Simulation summary

[PBEsol] HgGa4P4Te (space group R3m, rhombohedral), -2.4% biaxial strain in the (0001) plane: volume = 21.7 Å³/atom
[r2SCAN+SOC] Ba2N2H (space group C2/c, monoclinic), +2% biaxial strain in the (001) plane: volume = 21.3 Å³/atom
[PBEsol] ordered Ca2Pd2Zn0.5Cd0.5 (space group C2/m, monoclinic): volume = 21.4 Å³/atom
[MACE-MPA-0 (machine-learned potential)] antiperovskite Mn4N, at 6 GPa: volume = 10.1 Å³/atom; vs measured: Mn4N (Pm-3m) at ambient pressure: volume = 11.57 Å³/atom (diffraction)